Computed values

FeV$_2$InN (iron vanadium indium nitride) in P4/mmm | AM05 | V/N: 12 Å³ per atom
CdHg5SSe5 in P3m1 | SOGGA11 | V/N: 32 Å³ per atom
Cd$_2$GeO$_4$ in I4/mmm | BEEF-vdW | V/N: 12 Å³ per atom; vs experiment: Cd2GeO4 (Pnma): volume = 13.54 Å³/atom (diffraction)
Ca4Cu8SnGeAs6 in I-42m | PET-OMAD-S (machine-learned potential) | V/N: 18 Å³ per atom